First-principles data

## alpha-Ti2O3(0001) slab, slab thickness = 4.6 Å
PBEsol results
work function Φ: 3.4 eV
lab value: Ti2O3 (R-3c): work function 3.9 eV (single crystal, (10-12) face, UHV cleaved)

## epsilon-TaN(10-10) slab (P-62m), slab thickness = 7.5 Å
PBE results
work function Φ: 4.4 eV
lab value: TaN (phase not stated): work function 4.3 eV (film, approximate, gate metal)

## TiGeSi(110) slab (F222), slab thickness = 4.3 Å
LDA results
work function Φ: 4.0 eV

## IrPd3(10-10) slab (P-3m1), slab thickness = 4.7 Å
LDA results
work function Φ: 5.6 eV

## MnCu2 (P-3m1), (0001) surface, 6.2 Å film
r2SCAN results
remark: doubtful
work function Φ: 5.3 eV

## HfW5N6(10-10) slab (P-31m), slab thickness = 8.6 Å
PBE results
work function Φ: 4.1 eV

## MoCrC2(10-10) slab (P-3m1), slab thickness = 9.7 Å
PBE results
remark: doubtful
work function Φ: 4.5 eV

## tetragonal MoSi2(110) slab, slab thickness = 13.5 Å
r2SCAN results
work function Φ: 4.1 eV
lab value: MoSi2 (I4/mmm): work function 4.73 eV

## TiMoP2(010) slab (Imm2), slab thickness = 4.9 Å
PBEsol results
work function Φ: 4.4 eV

## Sb2S3, substitutional I on the S site (I_S) (6-fold site) in a sheet, -0.5% in-plane biaxial strain, 16.7% I doping
PBEsol results
remark: doubtful
work function Φ: 5.1 eV

## Sb, (0001) film, about 15 Å thick, with Sn for the outermost Sb
PBEsol results
remark: doubtful
work function Φ: 4.6 eV

## FeNiB(010) slab (Ima2), slab thickness = 5.0 Å
PBEsol results
work function Φ: 4.1 eV

## CrB-type VB(001) slab, slab thickness = 10.4 Å
LDA results
work function Φ: 4.3 eV

## HfPtSi (Pnma), (010) surface, 5.8 Å film
PBE results
work function Φ: 4.6 eV

## body-centered cubic Mo(110) slab, slab thickness = 6.6 Å
LDA results
work function Φ: 5.0 eV
lab value: work function 4.95 eV ((110) face)

## KLiNb2Se4(11-20) slab (P-3m1), slab thickness = 3.5 Å
PBEsol results
work function Φ: 3.8 eV

## CuBi2 (I4/mcm), (101) surface, 6.6 Å film
LDA results
work function Φ: 4.4 eV

## InBi (P63/mmc), (10-10) surface, 3.6 Å film
PBEsol results
work function Φ: 4.4 eV

## NiAs-type TiS(10-10) slab, slab thickness = 5.6 Å
PBEsol results
work function Φ: 3.9 eV

## Zr2CSn MAX phase(11-20) slab (P6_3/mmc), slab thickness = 5.0 Å
r2SCAN results
work function Φ: 3.2 eV

## dhcp Al(10-10) slab, slab thickness = 9.9 Å
PBE results
work function Φ: 4.1 eV
lab value: Al (Fm-3m): work function 4.28 eV (clean metal electrode)

## AgCuAl2(010) slab (Cm), slab thickness = 8.9 Å
PBE+D3(BJ) results
work function Φ: 4.4 eV

## FeB-type TiSi (Pnma), (010) surface, 5.4 Å film
WC results
work function Φ: 3.9 eV

## SrZrTe6 (Amm2), ultrathin sheet, 1-layer slab
PBE results
remark: doubtful
work function Φ: 3.6 eV

## CoFe(010) slab (Cmmm), slab thickness = 8.0 Å
PBE results
work function Φ: 4.0 eV

## ordered W0.5Mo0.5, slab cut parallel to the (001) plane, t_film ≈ 9 Å, surface ∥ parent {110}_cubic, outermost Mo → Ru
r2SCAN results
work function Φ: 4.8 eV

## HfZrS2Te2, ultrathin sheet
HSE06 results
remark: doubtful: the step to a band edge, which was taken from another method's bands, may not hold here
work function Φ: 5.0 eV

## IrO2 (P42/mnm), (110) surface, 9.5 Å film
r2SCAN+D3(BJ) results
work function Φ: 6.0 eV

## Ta (Im-3m), (110) surface, 13.9 Å film
r2SCAN results
work function Φ: 4.8 eV
lab value: work function 4.8 eV (single crystal, (110) face, linear temperature fit extrapolated to 0 K, thermionic emission)

## HfCoNiSi2(100) slab (I-4m2), slab thickness = 7.5 Å
WC results
work function Φ: 4.5 eV

## NiAs-type CrSb(11-20) slab, slab thickness = 5.9 Å
PBEsol results
work function Φ: 4.5 eV

## TaVC(11-20) slab (P3m1), slab thickness = 7.6 Å
PBEsol results
work function Φ: 3.6 eV